Computed values

With vdW-DF3-opt2, we obtain for Ag2InBO4 (No. 82) a volume of 13 Å³/atom.

With PBEsol, we obtain for SrCuIrGe2 (No. 119) a volume of 18 Å³/atom.

With vdW-DF-cx, we obtain for Sc3In2Al (P4/mmm) a volume of 21 Å³/atom.

With PET-MAD-S 1.6 (machine-learned potential), we obtain for HfZrCN (No. 31) a volume of 13 Å³/atom.

Calculations on HfHgSe2 (R-3m) with PBEsol yield a volume of 29 Å³/atom.

Calculations on gamma-Si3N4 with PBEsol yield a volume of 8 Å³/atom. When Si3N4 (P63/m) is measured, the volume is 10.39 Å³/atom (200 K, diffraction).

With SCAN, we obtain for PdSb2 (Pnnm) (+2.4% uniaxial strain along [010]) a volume of 24 Å³/atom. In the lab, unstrained PdSb2 (Pa-3) shows a volume of 22.45 Å³/atom (diffraction).

Calculations on fct FePt (at p = 3 GPa) with HSE06 yield a volume of 14 Å³/atom. As measured, FePt (P4/mmm) at ambient pressure has a volume of 13.70 Å³/atom (diffraction).

Calculations on TiSe (No. 187) with GFN1-xTB (tight binding) yield a volume of 18 Å³/atom. When TiSe (P63/mmc) is measured, the volume is 17.06 Å³/atom (diffraction).

With LDA, we obtain for Ba2CoGa (No. 160) a volume of 31 Å³/atom.

With PBEsol, we obtain for MgScIrGe (F-43m) a volume of 16 Å³/atom.

With PET-OMAD-S (machine-learned potential), we obtain for InGa2Al3As6 (No. 25) a volume of 24 Å³/atom.

With r²SCAN, we obtain for ordered Hg0.5Zn0.5Te (No. 115) (+3% (001) biaxial strain) a volume of 33 Å³/atom.

Calculations on TaTiSi (No. 189) with PBEsol yield a volume of 15 Å³/atom.

Calculations on In3AuSb4 (I-42m) with PBEsol yield a volume of 33 Å³/atom.

Calculations on Sc2MgSe4 (No. 160) with HSE06 yield a volume of 26 Å³/atom.

With PET-OMAD-S+D3(BJ) (machine-learned potential), we obtain for TeO2 (No. 5) (-1.5% (100) biaxial strain) (remark: doubtful: it relaxed to a cell whose proportions differ from the given one's by over 8%) a volume of 14 Å³/atom. Experiment gives unstrained TeO2 (P41212) a volume of 14.70 Å³/atom (diffraction).

With vdW-DF-cx, we obtain for Zr3N2 (R-3m) (at 1.5 GPa) a volume of 14 Å³/atom.

Calculations on CaMgC4 (No. 65) with SCAN yield a volume of 15 Å³/atom.

Calculations on ZrPdNiAl (F-43m) with r2SCAN+rVV10 yield a volume of 15 Å³/atom.

With MS2, we obtain for TiNbP2 (P-3m1) a volume of 16 Å³/atom.

Calculations on NbAs2 (C2/m) with PET-OMat-S (machine-learned potential) yield a volume of 19 Å³/atom. Measurements on it find a volume of 18.01 Å³/atom (295 K, diffraction).

Calculations on CsSnFBr2 (P21/m) (at 6 GPa) with PBEsol+D3(BJ) yield a volume of 24 Å³/atom.

Calculations on BaCuZnSn (No. 160) with PBEsol+D3(BJ) yield a volume of 24 Å³/atom.